HSE06+D3(BJ) run on silicon ditelluride (P2_1/c) finished: calculated smallest direct gap = 1.904 eV
HSE06 run on Ca3TiN3 (Cmcm) finished: calculated band gap = 0.00 eV
MS1 run on Cu4Ni5Co (P4/mmm) finished: magnetic moment = 0.43 μB/atom
r²SCAN run on Al2Fe2Y (I4/mmm) finished: volume = 17.0 Å³/atom
PBEsol run on FeO2Br (C2/m), with the lattice vectors of FeO2I finished: magnetic moment = 0.00 μB/atom
PET-OMat-S (machine-learned potential) run on uranium dialuminide (Fd-3m) finished: volume = 19.2 Å³/atom
vdW-DF3-opt1 run on Zn4Sc3Si4 (Immm), uniaxial strain ∥ [010]: -3.6% finished: density of states within about 0.4 eV of the Fermi level = 0.436 states/eV per atom
PBEsol run on Cu4Ag3 (I4/mmm), ε_biax = -3% in the (001) plane finished: volume = 13.5 Å³/atom
LDA run on C12H12N2Te2 (P-1), P = 2 GPa finished: electron effective mass = 0.80 m_e
G0W0+BSE run on SO2 (Aea2), at 0.5 GPa finished: binding energy of the lowest direct exciton = 3.825 eV, energy of the lowest bright exciton = 3.567 eV, refractive index at 589 nm with excitons = 1.555 [measured: SO2 (Aea2): refractive index = 1.48 (film, at 670 nm, 85 K, two-angle laser interferometry)]
HSE06 run on ZnRh7 (Fm-3m) finished: volume = 13.5 Å³/atom
PBEsol run on ZrHfPb2O6 (Fm-3m) finished: formation energy = -2.51 eV/atom
PBEsol run on Cd6Sn2Se6TeS (Imm2) finished: formation energy = -0.44 eV/atom
r²SCAN run on TiAl2BaO6 (R32) finished: hole mass (harmonic mean over directions) = 1.019 m_e
r2SCANh run on Ti4IrRh3As4 (P-43m) finished: calculated smallest direct gap = 1.716 eV
SevenNet-0 (machine-learned potential) run on La5Sb4As (Immm) finished: lowest optical phonon at the zone centre (negative if imaginary) = 36.81 cm⁻¹
PBEsol run on MnLi2Cl4 (I-42m), ε_biax = +2.4% in the (001) plane finished: calculated band gap = 2.75 eV
HSE06 run on SnAgPd2 (P4/mmm) finished: lowest optical phonon at the zone centre (negative if imaginary) = 68.27 cm⁻¹
HSE06 run on SnAl2O4 (Cmcm) finished: calculated smallest direct gap = 2.677 eV
PET-OMat-S (machine-learned potential) run on Pb2GeCdTe4 (Cmmm) (remark: without LO-TO splitting) finished: highest zone-center phonon = 122 cm-1
HSE06 run on LiHg2TlSe4 (I-42m) finished: formation energy = -0.52 eV/atom
r²SCAN run on Bi4Sr4K2RbCs (I4mm), ε_biax = +0.8% in the (001) plane finished: hole mass (harmonic mean over directions) = 0.807 m_e, median energy of the optical transitions = 3.311 eV, energy relative to the unstrained cell = 0.364 meV/atom, mean in-plane stress, positive in tension = 0.171 GPa
PBEsol+DMFT run on W2VSe4Te2 (P3m1) finished: largest lasting moment of a d shell in the paramagnet = 0.808 μB, largest instantaneous moment of a d shell = 2.030 μB, mass enhancement of the quasiparticles = 1.622
rev-vdW-DF2 run on MnGeTe3 (R-3), ferromagnetic (0001) planes stacked antiferromagnetically finished: density of states within about 0.4 eV of the Fermi level = 0.682 states/eV per atom, largest spin moment on one atom = 3.214 μB, energy relative to the ferromagnetic start = 59.81 meV per Mn atom